Computed values

With HSE, we obtain for KCdAs (P4/nmm) a theoretical smallest direct gap of 0.879 eV.
Calculations on ordered Ge0.125Si0.875 (P3m1) with r²SCAN yield a theoretical smallest direct gap of 1.197 eV.
Calculations on 3C-AlN with GW (G₀W₀@PBE) yield a theoretical smallest direct gap of 5.762 eV. In the lab, AlN (F-43m) shows a smallest direct gap of 5.93 eV (film, spectroscopic ellipsometry).
Calculations on rock-salt LiCl (at 2 GPa) with HSE03 yield a theoretical smallest direct gap of 8.014 eV. As measured, LiCl (Fm-3m) at ambient pressure has a band gap of 9.4 eV.
Calculations on MgO (Fm-3m) (+4.5% shear strain between [001] and [110]) with HSE yield a theoretical smallest direct gap of 6.242 eV. Experimentally, unstrained MgO (Fm-3m) has a band gap of 7.8 eV (direct).
With r²SCAN, we obtain for zinc-blende GaSb a theoretical smallest direct gap of 0.383 eV. In experiments on GaSb (F-43m), the band gap is 0.73 eV (298 K).
With HSE06@PBE, we obtain for AlBN2 (P-4m2) (+3% shear strain between [001] and [100]) a theoretical smallest direct gap of 4.501 eV.
With GW (G₀W₀@LDA), we obtain for ZB InP (+1.5% uniaxial strain along [001]) a theoretical smallest direct gap of 1.199 eV. In experiments on unstrained InP (zincblende, F-43m), the band gap is 1.42 eV (direct).
Calculations on cristobalite-type BPO4 (I-4) with HSE06@PBE yield a theoretical smallest direct gap of 9.639 eV.
With PBE0@PBE, we obtain for ZnO (F-43m) (+2% biaxial strain in the (001) plane) a theoretical smallest direct gap of 3.080 eV. In experiments on unstrained ZnO (zinc blende, F-43m), the band gap is 3.27 eV.
With GW (G₀W₀@PBE), we obtain for zinc-blende GaAs (F-43m) (-3% biaxial strain in the (001) plane, other dimensions held) a theoretical smallest direct gap of 1.824 eV. Experiment gives unstrained GaAs (zincblende, F-43m) a band gap of 1.42 eV (298 K).
With SCC-DFTB (tight binding), we obtain for diamond cubic Si a theoretical smallest direct gap of 1.267 eV. In the lab, it shows a smallest direct gap of 3.45 eV (diamond, single crystal, onset of direct transitions).
With TPSS, we obtain for Al3P2Sb (Imm2) a theoretical smallest direct gap of 0.756 eV.
Calculations on ordered Sn0.25Si0.75 (P-4m2) (+1.5% biaxial strain in the (001) plane) with SCAN yield a theoretical smallest direct gap of 0.713 eV.
With PBE0@PBE, we obtain for LiZnN (F-43m) a theoretical smallest direct gap of 2.541 eV. Experimentally, LiZnN (F-43m) has a band gap of 1.91 eV (at an unstated temperature).
Calculations on LaCuS2 (R-3m) with GGA-PBEsol yield a theoretical smallest direct gap of 2.367 eV.
With GGA-PBEsol, we obtain for ordered In0.5Ga0.5N (R3m) (+2.4% uniaxial strain along [0001]) (remark: doubtful: the gap is so narrow that the bands may be crossed or inverted) a theoretical smallest direct gap of 0.038 eV. Measurements on In0.5Ga0.5N (alloy, wurtzite, P63mc) find a band gap of 1.75 eV (film, 295 K, optical absorption).
With LDA, we obtain for CdCl2-type CdBr2 (at 2 GPa) a theoretical smallest direct gap of 2.602 eV. Measurements on CdBr2 (R-3m) at ambient pressure find an optical gap of 4.96 eV (lowest exciton absorption band).
Calculations on HfSiC2 (P3m1) (on the lattice of TiSiC2) with r²SCAN yield a theoretical smallest direct gap of 1.422 eV.
With PBE+D3(BJ), we obtain for rutile MgF2 (+1% uniaxial strain along [001]) a theoretical smallest direct gap of 6.951 eV. Measurements on unstrained MgF2 (P42/mnm) find a band gap of 12.2 eV.
Calculations on 3R-AgInO2 (+1% biaxial strain in the (0001) plane, other dimensions held) with GGA-PBE yield a theoretical smallest direct gap of 0.863 eV. Experiment gives unstrained AgInO2 (3-layer polytype, R-3m) a smallest direct gap of 3.0 eV (powder, diffuse reflectance).
With HSE06@PBE, we obtain for Au2S (Pn-3m) (-1% biaxial strain in the (001) plane) a theoretical smallest direct gap of 2.570 eV.
Calculations on antifluorite Li2Se with HSE06@PBE yield a theoretical smallest direct gap of 4.419 eV.
Calculations on CaCd2As2 (P-3m1) with HSE yield a theoretical smallest direct gap of 1.103 eV.
With TPSS, we obtain for CaBr2 (Fm-3m) a theoretical smallest direct gap of 4.120 eV.
Calculations on rock-salt BaTe (Fm-3m) (-1.5% uniaxial strain along [110]) with HSEsol yield a theoretical smallest direct gap of 2.525 eV.
With GGA-PBEsol, we obtain for zinc-blende ZnSe (F-43m) a theoretical smallest direct gap of 1.255 eV. Experimentally, it has a band gap of 2.7 eV (p-type).
With HSE06@PBE, we obtain for MgZnSe2 (P3m1) (-1.5% biaxial strain in the (0001) plane, other dimensions held) a theoretical smallest direct gap of 2.770 eV.
Calculations on CaGeO3 (R-3c) with GGA-PBE yield a theoretical smallest direct gap of 2.901 eV.
With HSE06@PBE, we obtain for cubic BP (+2% uniaxial strain along [111], other dimensions held) a theoretical smallest direct gap of 3.980 eV. In the lab, BP (F-43m) shows a smallest direct gap of 4.25 eV (film, photo- and electroreflectance).
Calculations on Mg2SiO4 (Fd-3m) (-1.6% biaxial strain in the (001) plane) with GGA-PBE yield a theoretical smallest direct gap of 5.285 eV. In experiments on unstrained Mg2SiO4 (Pnma), the optical gap is 8.4 eV (optical absorption and reflectivity).
Calculations on In3P2As (P3m1) with GGA-PBEsol (remark: doubtful: the gap is so narrow that the bands may be crossed or inverted) yield a theoretical smallest direct gap of 0.129 eV.